DFT results

Within PET-OMat-S (machine-learned potential), NiFe [Pm-3m] (at 2.5 GPa) is found to have a volume per atom of 11.2 Å^3/atom. Experiment gives NiFe (P4/mmm) at ambient pressure a volume of 11.49 Å³/atom (diffraction).
Within PBE+U, triclinic Cr4B6O15 [P1] is found to have a volume per atom of 11.2 Å^3/atom.